Compound	Space group	Method	Cell volume per atom [A^3/atom]	experiment
MnP-type NiSi	Pnma	DFT-PBEsol	11.8	volume = 12.15 Å³/atom (diffraction)
PdCdO3	Cc	SevenNet-l3i5+D3(BJ) (machine-learned potential)	13.6	-
CsCrF4	P-62m	PET-OMat-S (machine-learned potential)	18.5	volume = 17.28 Å³/atom (293 K, diffraction)
AlIn	P4/mmm	RPBE	22.7	-